DFT results

[r2SCAN] cubic BN, under biaxial strain of -1.5% in the (001) plane: average volume per atom = 5.7 Å^3/atom [expt.: unstrained BN (F-43m): volume 5.91 Å³/atom (diffraction)]
[r2SCAN] hexagonal TiNbN2 in P-6m2: θ_D from elastic constants = 785.1 K